Computed values

According to PBEsol, Ga incorporated on the Al sublattice (Ga_Al) in Al2CNTi4 (P-3m1) (25% Ga) has a lattice constant a of 3.010 Å, a lattice constant c of 13.45 Å, a mean distance from the doped site to its 12 nearest neighbours of 2.894 Å and a change in volume per atom of -0.475 %. According to PBE, In2GaAs3 (indium gallium arsenide) (Imm2) has a lattice constant a of 4.269 Å, a lattice constant b of 12.81 Å, a lattice constant c of 6.050 Å, a density of 5.261 g/cm³, a mean distance to the nearest neighbour of 2.556 Å and a shortest distance between two atoms of 2.492 Å. According to r2SCAN, germanium (Ia-3) has a lattice constant a of 6.966 Å, a density of 5.708 g/cm³, a mean distance to the nearest neighbour of 2.430 Å and a shortest distance between two atoms other than H of 2.430 Å. Experimentally, Ge (Ia-3) has a = 6.932 Å and a density of 5.846 g/cm³ (δ, cubic, metastable, decompressed from high pressure). At the PBEsol level, Hf2Ta3C5 (hafnium tantalum carbide) (R-3m) shows a lattice constant a of 3.180 Å and a lattice constant c of 39.05 Å. According to PBEsol, Zn substituting for In in BiInO3 (R32) (12.5% Zn) has a lattice constant a of 5.764 Å, a lattice constant c of 15.06 Å, a mean distance from the doped site to its 6 nearest neighbours of 2.196 Å and a change in volume per atom of -1.293 %. According to r2SCAN+D3(BJ), Sb incorporated on the S sublattice (Sb_S) (site 2 of 3) in S3SeTaW (P3m1) (1 in 12) has a lattice constant a of 3.302 Å, a mean distance from the doped site to its 3 nearest neighbours of 2.753 Å and a change in volume per atom of 1.580 %. According to PBE, Sn incorporated on the Al sublattice (Sn_Al) in silver aluminum ditelluride (R3m) (1 in 7) has a lattice constant a of 4.552 Å, a lattice constant c of 21.83 Å, a mean distance from the doped site to its 4 nearest neighbours of 3.102 Å and a change in volume per atom of 1.729 %. At the PBEsol level, Ga incorporated on the Si sublattice (Ga_Si) (site 2 of 2) in 4H-carborundum (P6_3mc) (1 in 16) shows a lattice constant a of 3.086 Å, a lattice constant c of 10.16 Å, a mean distance from the doped site to its 4 nearest neighbours of 1.989 Å and a change in volume per atom of 1.151 %. At the r2SCAN level, Te incorporated on the Br sublattice (Te_Br) in BrCl2Li3 (C2/m) (1 in 5) shows a lattice constant a of 6.454 Å, a lattice constant b of 11.30 Å, a lattice constant c of 3.647 Å, a mean distance from the doped site to its 6 nearest neighbours of 2.820 Å and a change in volume per atom of 3.163 %. According to r2SCAN, Sb incorporated on the Zr sublattice (Sb_Zr) in HfTiZr2O8 (hafnium titanium zirconium oxide) (C222) (1 in 6) has a lattice constant a of 5.589 Å, a lattice constant b of 10.38 Å, a lattice constant c of 5.595 Å, a mean distance from the doped site to its 6 nearest neighbours of 2.055 Å and a change in volume per atom of 0.028 %. According to PBE, O substituting for N (4-fold site) in AlB2N3 (Imm2) (1 in 15) has a lattice constant a of 2.710 Å, a lattice constant b of 8.253 Å, a lattice constant c of 3.950 Å, a mean distance from the doped site to its 2 nearest neighbours of 1.743 Å and a change in volume per atom of 0.011 %. According to PBEsol, TiTaRu2 intermetallic (P4/mmm) has a lattice constant a of 3.067 Å and a lattice constant c of 6.280 Å. At the PBEsol level, Li2PdO2 (lithium palladium oxide) (Immm) shows a lattice constant a of 2.988 Å, a lattice constant b of 3.776 Å, a lattice constant c of 9.077 Å, a density of 4.939 g/cm³, a mean distance to the nearest neighbour of 1.951 Å and a shortest distance between two atoms of 1.933 Å. As measured, it has a = 2.975, b = 3.74, c = 9.354 Å (diffraction, on the paper's own axes) and a density of 4.85 g/cm³ (Li2CuO2 type, single crystal, X-ray density, single-crystal X-ray diffraction). According to r2SCAN, stannite CZGeS has a lattice constant a of 5.281 Å and a lattice constant c of 10.62 Å. Experimentally, it has a = 5.342, c = 10.513 Å (stannite, 300 K). According to PBE, a sheet of BiSbSeTe2 has a lattice constant a of 4.290 Å, a lattice constant b of 7.441 Å and a height between the outermost atoms of 7.396 Å. According to PBE, Hf incorporated on the Ta sublattice (Hf_Ta) in Li2TaNbS6 (lithium tantalum niobium sulfide) (Pmc2_1) (1 in 4) has a lattice constant a of 3.468 Å, a lattice constant b of 15.46 Å, a lattice constant c of 7.821 Å, a mean distance from the doped site to its 6 nearest neighbours of 2.542 Å and a change in volume per atom of 0.113 %.